formula; space group; case; theory; calculated band gap [eV]; experiment
LaAg₂GeSi; I4mm, #107; (001) biaxial strain, ε∥ = +2.4%, ε⊥ = 0; hybrid DFT (HSE06); 0.00; -
AuAg₂; C2/m, #12; -; hybrid DFT (HSE06); 0.00; -
Zr₂Au₄ZnAl; P-3m1, #164; -; hybrid DFT (HSE06); 0.00; -
V₂TiSiC₄; P3m1, #156; in the Ta₂TiSiC₄ lattice; DFT (r2SCAN); 0.00; -
LaFe2In2B; P4/mmm; -; vdW-DF-cx; 0.00; -
BiPSe₃; R3m, #160; P = 3 GPa; MGGAC; 0.55; -
epsilon-InSe; -; -3% axial strain in the [0001] direction; M06-HF; 5.63; unstrained InSe (P-6m2): band gap 1.31 eV (4 K, near-band-edge photoluminescence peak)
ZrS₂; R-3m, #166; (0001) biaxial strain, ε∥ = +3%, ε⊥ = 0; evGW0@r2SCAN; 2.09; unstrained ZrS2 (P-3m1): band gap 1.82 eV
HgZn2S3; C2; -; r2SCANh; 2.29; -
Nb4ZnSiC2; P-6m2; on the lattice of Nb4ZnAlC2; HSEsol; 0.00; -
NbVS₅; P2₁/m, #11; -; GW (G₀W₀@HSE06); 0.80; -
HfZr₄S₃Se₇; P3m1, #156; -; HSE12s; 0.99; -
MnGa₄; Im-3m, #229; (111)-plane biaxial strain: -1%; PBEsol+SOC; 0.00; unstrained MnGa4 (Im-3m): band gap 0 eV (a metal, no gap)
YCuSe₂; P2/m, #10; -; r2SCAN+D3(BJ); 0.97; -
Zr₄Bi₃AsSe₄; Cm, #8; -; OFR2; 0.00; -
stannite Cu₂ZnSnSe₄; -; -2.4% axial strain in the [110] direction; DFT (r2SCAN); 0.00; unstrained Cu2ZnSnSe4 (I-4): band gap 1.0 eV (direct)
Fr₂RbH₃; I4/mmm, #139; (100)-plane biaxial strain: -2%; hybrid DFT (HSE06); 3.03; -
Fe₂Co₂Ni₃Pt; Fmmm, #69; -; DFT-PBEsol; 0.00; -
RbMgBi; P4/nmm, #129; (110)-plane biaxial strain: -2.25%; DFT (r2SCAN); 0.93; -
Ni₂Cd₃; P-3m1, #164; -; DFT (r2SCAN); 0.00; -
GeTe; P6₃/mmc, #194; -; DFT-PBEsol; 0.00; GeTe (R3m): optical gap 0.8 eV (crystalline, approximate absorption edge, probably Burstein-shifted above the true gap)
S; C222₁, #20; (001)-plane biaxial strain: +0.75%; DFT (LDA); 1.79; unstrained S (native sulfur, Fddd): band gap 2.6 eV (approximate)
MgScIrPt; P4mm, #99; -; TM; 0.00; -
Sr₅CaAg₄Zn₂; C2/m, #12; -; r2SCAN+D3(BJ); 0.00; -